DFT results

HSE06 predicts that Zr3Sb4O12 [Ccc2] has an average volume per atom of 15.4 Å³ per atom.
r2SCAN gives Ba2As2Se5 [#4] an average volume per atom of 30.1 Å³ per atom. In the lab, it shows a volume of 29.21 Å³/atom (293 K, diffraction).
HSE06 predicts that Na2Zn2O3 [P43212] has an average volume per atom of 12.8 Å³ per atom. Measurements on Na2Zn2O3 (P21/c) find a volume of 12.91 Å³/atom (diffraction).
r2SCAN predicts that Pb3CdSe4 [#166] has an average volume per atom of 27.7 Å³ per atom.
B3LYP gives Pb7Ti16O46(CO2) [#12] an average volume per atom of 12.4 Å³ per atom.
r2SCAN+rVV10 gives MgAu2Ga [#194] an average volume per atom of 17.9 Å³ per atom. Experimentally, it has a volume of 17.91 Å³/atom (297 K, diffraction).
r2SCAN+rVV10 predicts that TlCe2O2 [#139] has an average volume per atom of 21.4 Å³ per atom.
r2SCAN gives barium tetratitanate (BaTi4O9) [#59] an average volume per atom of 12.5 Å³ per atom.
r2SCAN0 predicts that Ba23Sr8AgO32 [P4/mmm] has an average volume per atom of 19.9 Å³ per atom.
r2SCAN predicts that Nb3Pd [#223] has an average volume per atom of 17.3 Å³ per atom.
r2SCAN+rVV10 gives Li2GeTe3 [#36] an average volume per atom of 30.2 Å³ per atom.
HSE06 predicts that MgV2O5 [#63] has an average volume per atom of 12.6 Å³ per atom.
r2SCAN+rVV10 gives CdInSbTe [Pmn21] an average volume per atom of 34.7 Å³ per atom.
r2SCAN gives NiIr2O6 [P321] an average volume per atom of 9.9 Å³ per atom.
HSE06 predicts that CaSb10O10S6 [#15] has an average volume per atom of 20.8 Å³ per atom. Experiment gives it a volume of 19.86 Å³/atom (diffraction).
r2SCAN predicts that Pt2HfSi [#63] has an average volume per atom of 15.9 Å³ per atom.
r2SCAN gives Sm2Ru5Ga9 [#139] an average volume per atom of 16.0 Å³ per atom. Measurements on it find a volume of 16.05 Å³/atom (293 K, diffraction).
r2SCAN+rVV10 gives K3In2Te4 [#1] an average volume per atom of 39.7 Å³ per atom.
r2SCAN+rVV10 gives Ba8Ag7PbTe8F8 [#119] an average volume per atom of 25.3 Å³ per atom.
r2SCAN predicts that La4CoBr5 [#12] has an average volume per atom of 33.7 Å³ per atom.
HSE06 gives Ag4BeGe2S7 [#9] an average volume per atom of 21.1 Å³ per atom.
r2SCAN+U+rVV10 predicts that NiGa2O4 [Imma] has an average volume per atom of 10.0 Å³ per atom.
r2SCAN predicts that TiMo8 [#139] has an average volume per atom of 15.6 Å³ per atom.
r2SCAN gives TaVW [#107] an average volume per atom of 15.7 Å³ per atom.